Q: What does GGA-PBE give for a substitutional N impurity at the S site (N_S) (site 6 of 6) in LiScS2 (space group P3m1) (1 in 18) (remark: doubtful: the moment doesn't fit the electron count, so bands are partly filled on this k-mesh)?
A: The calculated largest gap near E_F is 0.314 eV and the calculated highest occupied to lowest unoccupied eigenvalue gap is 0.000 eV.

Q: What does PBE0 give for ordered Ge0.75Si0.25 (space group P3m1)?
A: The calculated largest gap near E_F is 1.160 eV and the calculated highest occupied to lowest unoccupied eigenvalue gap is 1.160 eV.

Task: estimate the MS2 result for a substitutional C impurity at the P site (C_P) (next to 4 Ga) in ordered Ga0.8Al0.2P (space group Imm2) (20% C).
Answer: calculated largest gap near E_F 1.359 eV and calculated highest occupied to lowest unoccupied eigenvalue gap 0.000 eV

Q: What does HSEsol give for ordered W0.5Mo0.5SSe (space group P-6m2)?
A: The calculated largest gap near E_F is 1.358 eV and the calculated highest occupied to lowest unoccupied eigenvalue gap is 1.358 eV.
Measurements on W0.5Mo0.5SSe (alloy, P63/mmc) find an optical gap of 1.74 eV (nanostructure, UV-Vis absorbance).

Q: What does HSE06@PBE give for a neutral O monovacancy (V_O) in LaOI (space group P4/nmm) (24-atom cell)?
A: The calculated largest gap near E_F is 3.052 eV and the calculated highest occupied to lowest unoccupied eigenvalue gap is 1.969 eV.
When undoped LaOI (P4/nmm) is measured, the band gap is 4.82 eV (powder, diffuse reflectance).

Task: estimate the r²SCAN result for a substitutional P impurity at the C site (P_C) (site 2 of 2) in 4H-SiC (1 in 16).
Answer: calculated largest gap near E_F 1.145 eV and calculated highest occupied to lowest unoccupied eigenvalue gap 0.000 eV
As measured, undoped SiC (4H polytype, P63mc) has a band gap of 3.26 eV.

Q: What does r²SCAN give for a substitutional C impurity at the N site (C_N) (next to 1 Al and 3 In) in ordered In0.5Al0.5N (space group R3m) (1 in 14)?
A: The calculated largest gap near E_F is 0.801 eV and the calculated highest occupied to lowest unoccupied eigenvalue gap is 0.000 eV.
When In0.5Al0.5N (alloy, wurtzite, P63mc) is measured, the optical gap is 2.56 eV (film, sputtered on sapphire, degenerate n-type 10^20-10^21 cm-3, Burstein-Moss shifted).

Q: What does DFT-LDA give for cubic K2SiF6 (space group Fm-3m)?
A: The calculated largest gap near E_F is 7.846 eV and the calculated highest occupied to lowest unoccupied eigenvalue gap is 7.846 eV.
In experiments on it, the optical gap is 9.6 eV (powder, 7.3 K, exciton peak in synchrotron VUV luminescence excitation spectrum).

Task: estimate the HSE06@PBE result for ordered Cd0.75Zn0.25Se (space group P-43m).
Answer: calculated largest gap near E_F 1.561 eV and calculated highest occupied to lowest unoccupied eigenvalue gap 1.561 eV

Q: What does GGA-PBEsol give for a neutral O monovacancy (V_O) (site 1 of 3) in As2O5 (space group Fdd2) (28-atom cell)?
A: The calculated largest gap near E_F is 2.381 eV and the calculated highest occupied to lowest unoccupied eigenvalue gap is 2.381 eV.

Task: estimate the r²SCAN result for a substitutional S impurity at the N site (S_N) (next to 3 Al and 3 Sc) in YScAlN3 (space group P3m1) (1 in 12).
Answer: calculated largest gap near E_F 0.750 eV and calculated highest occupied to lowest unoccupied eigenvalue gap 0.000 eV

Task: estimate the PBE+U result for MnSe (space group R-3m).
Answer: calculated largest gap near E_F 1.597 eV and calculated highest occupied to lowest unoccupied eigenvalue gap 1.597 eV
As measured, MnSe (NaCl type, Fm-3m) has a band gap of 2.5 eV.